Benchmark for α-ZnP2O6 (C2/c)

Volume: calculated: r2SCANh 11.3 Å³/atom; r²SCAN 11.36 Å³/atom; HSE06 11.59 Å³/atom; r2SCAN+rVV10 11.19 Å³/atom | measured: 11.31 Å³/atom (diffraction)